First-principles data

Within PET-OMat-S (machine-learned potential), ZrTaCSi (R3m) is found to have a formation energy of -0.59 eV atom⁻¹.
Within PW91, rocksalt InN ((001)-plane biaxial strain: +2.4%) is found to have a volume per atom of 13.3 A^3/atom. Experiment gives unstrained InN (P63mc) a volume of 15.39 Å³/atom (diffraction).
Within DFT (PBEsol), NaFeSn<sub>2</sub>O<sub>6</sub> (sodium iron tin oxide) (C2/c, monoclinic) (FM state) is found to have a volume per atom of 13.9 A^3/atom.
RbHgF<sub>3</sub> (rubidium mercury fluoride) (Pm-3m, cubic) ((001)-plane biaxial strain: +3%) was studied in AM05, where its ΔE vs. the undeformed cell equals 9.155 meV per atom and its ⟨σ<sub>∥</sub>⟩ (tension positive) equals 2.431 GPa.
NaCu<sub>3</sub>Ru<sub>2</sub>S<sub>6</sub> (sodium copper ruthenium sulfide) (C2/m, monoclinic) was studied in PET-OMat-S (machine-learned potential), where its lowest zone-centre optic mode frequency (negative when imaginary) equals -30.84 cm-1.
BaSrTi<sub>2</sub>O<sub>6</sub> (barium strontium titanium oxide) (I4mm, tetragonal) (under +1.8% shear between [100] and [001]) was studied in DFT (PBEsol) (remark: doubtful: the cells may differ in a second way, such as a distortion that only some of them made, so their differences needn't come from the stated change), where its calculated E<sub>g</sub> equals 1.96 eV. In the lab, Ba0.5Sr0.5TiO3 (alloy, Pm-3m) shows an optical gap of 3.2 eV (film, spin-coated at 8000 rpm on Si, annealed at 850 C, Tauc plot from reflectance).
SiO<sub>2</sub> (Ama2, orthorhombic) ((100) biaxial strain, ε<sub>∥</sub> = +2%, ε<sub>⊥</sub> = 0) was studied in HSE06@PBE, where its calculated E<sub>g</sub> equals 7.38 eV. Experiment gives unstrained SiO2 (α-quartz, P3121) a band gap of 8.9 eV.
trigonal BaSi<sub>2</sub> (under +3% shear between [11-20] and [0001]) was studied in PBE+D3 (remark: doubtful), where its mean Fermi speed equals 5.798 10⁵ m/s.
Within LAK, In<sub>3</sub>AlP<sub>4</sub> (indium aluminum phosphide) (I2<sub>1</sub>2<sub>1</sub>2<sub>1</sub>, orthorhombic) (remark: doubtful: it includes the strain energy of another functional's geometry) is found to have an energy relative to the P-4m2 ordering of -8.087 meV per atom.
Within DFT (r2SCAN), Sn<sub>3</sub>VS<sub>8</sub> (tin vanadium sulfide) (Pmm2, orthorhombic) is found to have a DOS within ~0.4 eV of E<sub>F</sub> of 0.276 states/eV per atom, a spin polarization around the Fermi energy of 13.73 % and a largest local magnetic moment (spin contribution) of 1.136 μ_B.
Within GFN1-xTB (tight binding), zincblende SiGe ((110)-plane biaxial strain: -1.2%) (remark: without LO-TO splitting) is found to have an ω<sub>max</sub>(Γ) of 347 cm-1. When Si0.5Ge0.5 (diamond-type random alloy, Fd-3m) is measured, the highest zone-centre phonon is 490 cm⁻¹ (film, 300 K, Raman scattering).
Within DFT (r2SCAN), MgZnO2 (P3m1) (remark: without LO-TO splitting) is found to have an ω<sub>max</sub>(Γ) of 541 cm-1.
TiWSi<sub>4</sub> (titanium tungsten silicide) (Amm2, orthorhombic) (uniaxial strain ε = +1% along [100]) was studied in DFT (PBEsol), where its volume per atom equals 13.8 A^3/atom.
PbSrSn<sub>2</sub>O<sub>6</sub> (lead strontium tin oxide) (Fm-3m, cubic) was studied in DFT (PBE) (remark: without LO-TO splitting), where its ω<sub>max</sub>(Γ) equals 766 cm-1.
Within DFT (r2SCAN), PdNiGeSi (Pm, monoclinic) ((001)-plane biaxial strain: +4.5%) is found to have a calculated E<sub>g</sub> of 0.00 eV.
Within PBE+D3, LuAl3O6 (R3) (+2.25% biaxial strain in the (11-20) plane) is found to have a calculated lowest direct bandgap of 4.697 eV.
A nanosheet of Na<sub>2</sub>H<sub>6</sub>SnS<sub>6</sub> was studied in DFT (r2SCAN), where its IP equals 5.92 eV.
the Pd-Ni compound PdNi<sub>2</sub> (Immm, orthorhombic) ((010)-plane biaxial strain: +1%) was studied in MEAM (force field), where its ΔE vs. the undeformed cell equals 1.413 meV per atom and its ⟨σ<sub>∥</sub>⟩ (tension positive) equals 1.798 GPa.
ScZnInO<sub>4</sub> (scandium zinc indium oxide) (R3m, rhombohedral) ((0001) biaxial strain, ε<sub>∥</sub> = +3%, ε<sub>⊥</sub> = 0) was studied in DFT (PBEsol), where its nearest-neighbor distance averaged over all atoms equals 2.069 Å, its minimum distance from Zn to its nearest neighbors equals 1.993 Å and its distance from zinc to the furthest atom in its first coordination sphere equals 2.089 Å.
Within WC, TiSi<sub>3</sub>C<sub>4</sub> (P3m1, trigonal) (remark: doubtful: it includes the strain energy of another functional's geometry) is found to have a formation energy of -0.16 eV atom⁻¹.
GeSc2Te4 (I-4m2) (+0.8% biaxial strain in the (001) plane) was studied in DFT (PBEsol), where its unit-cell parameter a equals 5.878 Å, its cell length c equals 11.52 Å, its calculated density equals 5.616 g/cm³, its nearest-neighbor distance averaged over all atoms equals 2.878 Å, its minimum distance from Sc to its nearest neighbors equals 2.845 Å and its distance from scandium to the furthest atom in its first coordination sphere equals 2.939 Å.
Si<sub>4</sub>CGe<sub>3</sub> (Amm2, orthorhombic) was studied in PET-OMat-S (machine-learned potential), where its volume per atom equals 18.6 A^3/atom.
Within DFT (PBEsol), RuAsP (Pmn2<sub>1</sub>, orthorhombic) (uniaxial strain ε = -2.25% along [001]) (remark: without LO-TO splitting) is found to have an ω<sub>max</sub>(Γ) of 472 cm-1.
Pt<sub>3</sub>CoGeSi<sub>3</sub> (Pm, monoclinic) ((001)-plane biaxial strain: -1.5%) was studied in r2SCAN+rVV10, where its DOS within ~0.2 eV of E<sub>F</sub> equals 0.273 states/eV per atom.
ZrFeH<sub>2</sub> (zirconium iron hydride) (Cmmm, orthorhombic) was studied in MACE-MPA-0 (machine-learned potential), where its G<sub>Hill</sub> equals 51.80 GPa, its isotropic Young's modulus in the Voigt–Reuss–Hill (VRH) scheme equals 140.9 GPa, its Voigt-Reuss-Hill Poisson ratio ν<sub>VRH</sub> equals 0.360, its speed of sound (longitudinal, polycrystalline) equals 5.875 km/s, its polycrystalline transverse sound velocity equals 2.750 km/s and its Θ<sub>D</sub> (elastic) equals 442.5 K.
Within DFT (r2SCAN), Na<sub>4</sub>Fe<sub>3</sub>NiO<sub>8</sub> (sodium iron nickel oxide) (R-3m, rhombohedral) is found to have a magnetic moment of 1.00 Bohr magnetons per atom.
Within PET-OMAD-S+D3(BJ) (machine-learned potential), Sn<sub>4</sub>S<sub>7</sub>Se (R3m, rhombohedral) is found to have a lowest zone-centre optic mode frequency (negative when imaginary) of 53.72 cm-1.
rocksalt YBi was studied in AM05, where its DOS within ~0.2 eV of E<sub>F</sub> equals 0.153 states/eV per atom, its mean Fermi speed equals 7.530 10⁵ m/s, its G<sub>Hill</sub> equals 34.03 GPa, its isotropic Young's modulus in the Voigt–Reuss–Hill (VRH) scheme equals 86.13 GPa, its C<sub>11</sub> equals 149.8 GPa and its C<sub>12</sub> equals 16.89 GPa.
Within DFT (PBE), Na<sub>3</sub>ScCl<sub>6</sub> (sodium scandium chloride) (P2<sub>1</sub>/c, monoclinic) ((001)-plane biaxial strain: -0.8%) is found to have a unit-cell parameter a of 6.731 Å, a length of lattice vector b of 7.149 Å, a cell length c of 12.19 Å, a calculated density of 2.223 g/cm³, a nearest-neighbor distance averaged over all atoms of 2.593 Å and a minimum distance from Cl to its nearest neighbors of 2.485 Å.
VMoC (P3m1) (+1% biaxial strain in the (11-20) plane) was studied in SevenNet-l3i5 (machine-learned potential), where its volume per atom equals 12.0 A^3/atom.
Within r2SCAN0, ZnSiN<sub>2</sub> (P3m1, trigonal) is found to have a calculated lowest direct bandgap of 2.880 eV.
Within DFT (PBE), TiTaSi<sub>2</sub> (titanium tantalum silicide) (Pm, monoclinic) is found to have a DOS within ~0.4 eV of E<sub>F</sub> of 0.537 states/eV per atom.